Calculations on the neutral H_i defect in zirconium gold tin carbide (Zr4AuSnC2) [P-6m2] (32-atom cell, from the pure elements) with MACE-MPA-0 (machine-learned potential) yield a defect formation energy of 0.1 eV.
With rMS-RPBEl, we obtain for a (11-20) slab of HfTaSi2C4 [P3m1] (4.9 Å film) a density of states within about 0.2 eV of the Fermi level of 0.154 states/eV per atom.
With HSE06+D3(BJ), we obtain for Mo3WSe6S2 [Cm] (remark: doubtful: it includes the strain energy of another functional's geometry) an energy of mixing from Mo3WS8 and Mo3WSe8 in the Imm2 structure of 1.505 meV/atom.
With r2SCAN, we obtain for a (11-20) slab of HgZnSeTe [P3m1] (4.3 Å film) an electron affinity of 3.6 eV.
Calculations on a (001) slab of nickel tungsten oxide (NiWO4) [P21/c] (7.5 Å film) with r2SCAN (remark: doubtful: the cell's symmetry or starting geometry may have kept it from a lower structure) yield an ionization energy of 6.8 eV.
Calculations on the neutral Ta_W defect in tantalum tungsten molybdenum silicide (TaWMoSi6) [I4mm] (36-atom cell) with HSE06 yield a density of states within about 0.4 eV of the Fermi level of 0.175 states/eV per atom.
With rev-vdW-DF2, we obtain for a neutral Cd-on-Sn antisite (site 1 of 2) in CdSnO2 [Pmm2] (24-atom cell) a computed widest gap near the Fermi level of 0.208 eV.
With PBEsol, we obtain for barium magnesium arsenide (Ba2MgAs2) [Cmc21] a volume of 32 Å³/atom.
With HSE06, we obtain for a (001) slab of In2S2Se [C2/c] (8.9 Å film) a surface energy of 0.0 J/m2.
With r2SCAN, we obtain for a (110) slab of Ti3Cu2 intermetallic [I4/mmm] (6.5 Å film) a density of states within about 0.2 eV of the Fermi level of 0.933 states/eV per atom.
With HSEsol, we obtain for a (11-20) slab of silver aluminum sulfide (AgAlS2) [R-3m] (12.3 Å film) a computed smallest direct gap of 2.767 eV. Experimentally, bulk AgAlS2 (I-42d) has a band gap of 3.13 eV (single crystal, room-temperature gap).
Calculations on HfNi3Zn2 intermetallic [P-3m1] with PBEsol (remark: without LO-TO splitting) yield a top optical phonon of 251 cm-1.
Calculations on Al substituting for Ni in NiZrGeAs [P4/nmm] (1 in 8) with r2SCAN yield a substitution energy of -0.1 eV.
With r2SCAN, we obtain for a (110) slab of AgBO2 [I-42d] (8.2 Å film) an ionization energy of 5.9 eV.
Calculations on the (001) surface of Pt2Ni [I4/mmm] (22.0 Å film) with rVV10 yield a density of states within about 0.2 eV of the Fermi level of 1.335 states/eV per atom, a spin polarisation near the Fermi level of -47.37 %, a largest spin moment on one atom of 0.932 μB and an orbital moment of the most magnetic element of 0.015 μB.
Calculations on a (010) slab of In2Al2PSb3 [Cm] (6.6 Å film) with r2SCAN+D3(BJ)-ATM+SOC (remark: doubtful: it includes the strain energy of another functional's geometry) yield a surface energy of 0.7 J/m2.